PBE+D3 predicts that Sn2GeGa in Cm, #8 has a density of states within about 0.2 eV of the Fermi energy of 0.479 states/eV per atom, a Fermi velocity averaged over the Fermi surface of 8.884 10⁵ m/s, a modulus of rigidity (Hill average) of 19.06 GPa, a VRH-averaged elastic modulus E of 51.19 GPa, a Poisson's ratio (Hill) of 0.343 and a longitudinal wave velocity of the polycrystalline aggregate of 3.454 km s⁻¹.
PBEsol gives brannerite-type ThTi2O6 (uniaxially strained by +3% along [001], zero transverse strain) (remark: without LO-TO splitting) a highest Γ-point phonon frequency of 718 1/cm. When unstrained ThTi2O6 (brannerite (monoclinic), C2/m) is measured, the highest zone-centre phonon is 765 cm⁻¹ (ceramic, Raman spectroscopy).
PBE+U predicts that quadruple perovskite CaCu3Cr4O12 has a ΔH_f of -1.89 eV per atom.
r²SCAN+D3(BJ) predicts that rhombohedral Sb ((0001) biaxial strain, ε_∥ = +2%, ε_⊥ = 0) (remark: doubtful) has a density of states within about 0.2 eV of the Fermi energy of 0.067 states/eV per atom.
PBEsol gives Ga6P4SbAs in Pm, #6 ((001) biaxial strain, ε = -1.2%) (remark: doubtful) a CBM effective mass of 0.17 m_0.
PET-OMat-S (machine-learned potential) gives NaCl-type RbBr a cell volume per atom of 43.3 Å³/atom. As measured, RbBr (Fm-3m) has a volume of 40.65 Å³/atom (diffraction).
EAM (force field) predicts that Ta3WMo3 in R3m, #160 has a cell volume per atom of 16.6 Å³/atom.
PBE predicts that tetragonal K2SnCl6 in P4/mnc, #128 has an a of 7.201 Å, a unit-cell edge length c of 10.53 Å, a ρ of 2.490 g cm⁻³, a mean nearest-neighbor separation of 2.664 Å, a min. Sn–1NN distance of 2.473 Å and a distance from Sn to its farthest first-shell neighbor of 2.479 Å. In experiments on K2SnCl6 (P4/mnc), a = 7.058, c = 9.978 Å (diffraction). In experiments on K2SnCl6 (cubic, Fm-3m), the density is 2.71 g/cm³.
PBEsol gives Fe4N in Pm-3m, #221 (uniaxially strained by +1% along [001]) (remark: doubtful) a mean nearest-neighbor separation of 2.003 Å, a min. Fe–1NN distance of 1.845 Å and a distance from Fe to its farthest first-shell neighbor of 2.626 Å.
GFN1-xTB (tight binding) predicts that 2H-SiC in P6_3mc, #186 ((0001) biaxial strain, ε_∥ = +1.5%, ε_⊥ = 0) has a softest optical mode frequency at q = 0 (negative if unstable) of 231.5 1/cm.
PBEsol gives Co3Al in P-6m2 a density of states within about 0.2 eV of the Fermi energy of 0.760 states/eV per atom, a Fermi velocity averaged over the Fermi surface of 3.087 10⁵ m/s, an electron spin polarization in an energy window around E_F of -29.63 %, a highest spin magnetic moment among all atomic sites of 1.606 Bohr magnetons, a direction-averaged Drude plasma frequency of 4.989 eV and a ħω_p,ab of 5.249 eV.
PBEsol predicts that InGa2As3 in P3m1, #156 has a ρ of 5.400 g cm⁻³, a mean nearest-neighbor separation of 2.495 Å, an a of 4.090 Å, a unit-cell edge length c of 20.34 Å and a mean distance between the arsenic site and the 4 closest atoms of 2.519 Å.
PBEsol gives MnGe in P2_13, #198 ((001) biaxial strain, ε = +0.75%) (remark: doubtful) a density of states within about 0.2 eV of the Fermi energy of 0.610 states/eV per atom.
PBE predicts that TiTa in Pm-3m has a ΔH_f of 0.12 eV per atom.
LDA gives rutile (TiO2) a ΔH_f of -3.39 eV per atom. Experiment gives TiO2 (P42/mnm) a formation enthalpy of -944 kJ/mol (rutile, 298.15 K).
PET-OMat-S (machine-learned potential) predicts that In6Ga2Te7S in Amm2 has a softest optical mode frequency at q = 0 (negative if unstable) of -28.10 1/cm.
mBJ predicts that Zn2SiGeN4 in Pc, #7 ((001) biaxial strain, ε = +1%) has a harmonic average of the effective mass of holes over crystal directions of 1.245 m_0.
PBEsol gives InAlO3 in R3c, #161 a CBM effective mass of 0.28 m_0.
PET-OMat-S (machine-learned potential) predicts that TiSiC2 in P63mc has a cell volume per atom of 11.9 Å³/atom.
PET-OMAD-S (machine-learned potential) predicts that ZrNbRu2Si2 in Pm has a cell volume per atom of 15.0 Å³/atom.
PBEsol predicts that TiGe2O6 in C2 (+3% uniaxial strain along [001]) has an a of 9.464 Å, a b-axis lattice constant of 4.970 Å, a unit-cell edge length c of 5.953 Å, a ρ of 3.430 g cm⁻³, a mean nearest-neighbor separation of 1.755 Å and a min. Ge–1NN distance of 1.741 Å.
PBE+D3(BJ) predicts that WSeTe in P6_3mc, #186 ((0001) biaxial strain, ε_∥ = -2.25%, ε_⊥ = 0) has a softest optical mode frequency at q = 0 (negative if unstable) of 30.76 1/cm and an ε_∞ (isotropic average) of 15.68.
HSE06@PBE predicts that t-BaSnF4 (in the unit cell of PbSnF4) has a calculated E_g of 4.17 eV.
PBEsol predicts that TiTaNbC3 in P-3m1, #164 (P-3m1 chemical order, 0% hetero-pairs) has a ρ of 9.294 g cm⁻³, a mean nearest-neighbor separation of 2.194 Å, an a of 3.114 Å and a unit-cell edge length c of 15.22 Å.